Formula; Space group; System; Functional; Remark; Result; experiment
Cd3Mg2Se5; I-4m2; Ge atom occupying a Se lattice site (GeSe); the study of a defect (r2SCAN+rVV10, against HSE06's band edges, with one trapped carrier's self-interaction removed); -; formation energy of the defect with the Fermi level at mid-gap, under growth conditions that favour it 2.29 eV; -
GaTiTaO6; P42nm; -; hybrid DFT (HSE06); -; computed minimum vertical gap between the valence and conduction bands 3.51 eV; -
SnIn2Te; I-42d; -; r2SCAN+rVV10; no self-trapped carrier was found; self-trapping energy E_ST of a hole 0.00 eV; -
anhydrous magnesium sulfate; Pnma; -; DFT (r2SCAN); -; enthalpy of formation -2.1 eV/atom; formation enthalpy = -1285 kJ/mol (powder, 298.15 K, HCl solution calorimetry)
Lu12Y11MoO48; Cm; -; HSEsol; the magnetic order is undecided; "maximum local magnetic moment 0.41 μ_B; magnetization 0.01 T"; -
TaZrN3; Pnma; -; hybrid DFT (HSE06); -; computed E_g 0.5 eV; -
Zn3Cu2Sr; Cmcm; -; DFT (r2SCAN); -; bulk modulus K 71 GPa; -
TiCaGeO5; C2/c; Ca vacancy (VCa); the study of a defect (r2SCAN, against HSE06's band edges); -; formation energy of the defect with the Fermi level at mid-gap, under growth conditions that favour it 1.69 eV; -
Y5S7; C2/m; (20-3) facet; r2SCAN+rVV10; -; γ_surf 0.9 J m⁻²; -
CaZnF4; I41/a; -; DFT (r2SCAN); -; "calculated density 3.97 g cm⁻³; E_compound − E_competing phases 13 meV atom⁻¹; E_coh 4.58 eV/atom"; -
Ca5Si2N6; C2/m; (11-1) facet; DFT (r2SCAN); -; γ_surf 1.2 J m⁻²; -
WReB; Fmmm; (130) surface; DFT (r2SCAN); -; γ_surf 3.1 J m⁻²; -